Calculated properties

Na₂InAsTe₄ (P2/m) by r²SCAN+rVV10 -> ΔE_hull 44 meV per atom, cohesive energy (E_coh) 2.80 eV per atom, mass density 5.36 g/cm3, formation energy per atom including spin-orbit coupling -0.547 eV per atom
CsHIF₇ (P1̄) by r2SCAN -> V/N 17 Å^3/atom [experiment: volume 16.32 Å³/atom (120 K, diffraction)]
MgZrCu2 (Fm-3m) by r2SCAN -> intraband plasma frequency 4.38 eV, √⟨v_F²⟩ 5.42 ×10⁵ m/s, ρ_0 × λ 14.5 ×10⁻¹⁶ Ω m²
Sc₂PtAs (Amm2) by r2SCAN -> Bader partial charge averaged over Sc sites 1.66 e, Bader partial charge averaged over Pt sites -1.85 e, Bader partial charge averaged over As sites -1.46 e